Simulation summary

Calculations on a (100) surface slab of Y$_5$P$_4$S (about 9 Å thick ({310} on the underlying cubic axes)) with MS1 yield a calculated E$_{gap}$ of 0.0 eV.
Calculations on V$_4$MoPt$_5$ (space group P4/mmm) with HSE06 yield a calculated E$_{gap}$ of 0.0 eV.
Calculations on Mn$_6$Fe$_6$Co$_2$Ni (space group Cm) with HSE06 yield a calculated E$_{gap}$ of 0.0 eV.
With PBEsol, we obtain for a MgIn$_3$Sn$_2$(010) slab (space group Cmmm) (7.1 Å film) a calculated E$_{gap}$ of 0.0 eV.
With r2SCAN, we obtain for a (10$\bar{1}$0) surface slab of FePt$_2$ (about 13 Å thick, with Mn for the outermost Fe) a calculated E$_{gap}$ of 0.0 eV.
With HISS, we obtain for a Hf$_3$Zn$_2$(101) slab (space group P4/mmm) (12.7 Å film) a calculated E$_{gap}$ of 0.0 eV.
Calculations on a CoIn$_6$Bi$_2$(10$\bar{1}$0) slab (space group P$\bar{6}$2m) (6.9 Å film) with HSE06 yield a calculated E$_{gap}$ of 0.0 eV.
With HSE06, we obtain for the (100) surface of Zr4CoPt (space group I422) (13.0 Å film) a calculated E$_{gap}$ of 0.0 eV.
With HISS+SOC, we obtain for BaAlP$_2$O$_8$ (space group P$\bar{3}$m1) a calculated E$_{gap}$ of 0.0 eV.
Calculations on a (110) surface slab of OsAl (about 11 Å thick, with Ir for the outermost Os) with HSE06 yield a calculated E$_{gap}$ of 0.0 eV.
Calculations on Cd$_3$Mg$_2$ZnSe$_5$Te (space group Cm) with PBEsol yield a calculated E$_{gap}$ of 0.9 eV.
Calculations on L21 TaNi$_2$Al with PBEsol yield a calculated E$_{gap}$ of 0.0 eV. As measured, TaNi2Al (Fm-3m) has a band gap of 0 eV (Heusler, a metal, no gap).
Calculations on ordered Cu$_2$HfSe$_{2.5}$S$_{0.5}$ (space group Pm) with HSE06 yield a calculated E$_{gap}$ of 1.2 eV.
Calculations on bismuth oxide (space group Pbcn) with HISS yield a calculated E$_{gap}$ of 3.4 eV. As measured, Bi2O3 (phase not stated) has a band gap of 2.8 eV (n-type electrode).
Calculations on the (110) surface of SrSb2 (space group P21/m) (6.4 Å film) with HSE06 yield a calculated E$_{gap}$ of 0.4 eV.
Calculations on the (001) surface of CaMg4Au2 (space group P42/mnm) (11.1 Å film) with HSE06 yield a calculated E$_{gap}$ of 0.0 eV.
With r2SCAN, we obtain for Ag$_4$SiSe$_4$ (space group Cm) a calculated E$_{gap}$ of 0.5 eV.
With HISS, we obtain for the (100) surface of BaMgS2 (space group Pmmn) (12.5 Å film) a calculated E$_{gap}$ of 3.9 eV.
Calculations on a potassium manganese chloride(100) slab (space group P4/mbm) (3.4 Å film) with PBEsol (remark: not the ground state) yield a calculated E$_{gap}$ of 0.9 eV.
With HSE06, we obtain for chalcopyrite copper aluminum ditelluride a calculated E$_{gap}$ of 2.2 eV. As measured, it has a band gap of 2.06 eV.
Calculations on the (100) surface of Au8Al (space group C2/m) (17.6 Å film) with r2SCAN yield a calculated E$_{gap}$ of 0.0 eV.
With PBEsol, we obtain for a Fr$_2$Ni$_3$S$_4$(110) slab (space group Fmmm) (7.6 Å film) a calculated E$_{gap}$ of 0.0 eV.
Calculations on a (001)-oriented surface of K2NiF4-type potassium tetrafluorocobaltate(II) (6.5 Å film) with r2SCAN yield a calculated E$_{gap}$ of 0.0 eV.
Calculations on a (10$\bar{1}$0) surface slab of Nb$_2$RuAl$_3$ (about 13 Å thick (on the ordered crystal's own axes), with Ge for the outermost Al) with HISS+SOC yield a calculated E$_{gap}$ of 0.0 eV.
Calculations on KRbAg2O4 (space group Amm2) with HSE06 yield a calculated E$_{gap}$ of 2.6 eV.
Calculations on the (010) surface of In3Ga2PSb4 (space group Imm2) (8.8 Å film) with HSE06 yield a calculated E$_{gap}$ of 0.6 eV.
With HSE06, we obtain for a (110) film of Ba2CaTeO6 (about 12 Å thick, with S for the outermost O) a calculated E$_{gap}$ of 1.8 eV.
Calculations on a Nb$_2$MnPd(110) slab (space group P4/mmm) (4.1 Å film) with HSE06 yield a calculated E$_{gap}$ of 0.0 eV.
Calculations on a PdIn$_2$(111) slab (space group Fm$\bar{3}$m) (14.7 Å film) with HISS yield a calculated E$_{gap}$ of 0.0 eV.
With LDA, we obtain for ordered CuAlTe$_{0.75}$Se$_{0.25}$S (space group P1) a calculated E$_{gap}$ of 1.0 eV.
Calculations on the (100) surface of TaPt2Ni (space group Pmmn) (11.0 Å film) with HSEsol+SOC yield a calculated E$_{gap}$ of 0.0 eV.
With r2SCAN, we obtain for a lanthanum orthoantimonate(001) slab (space group C2/c) (10.2 Å film) a calculated E$_{gap}$ of 2.6 eV.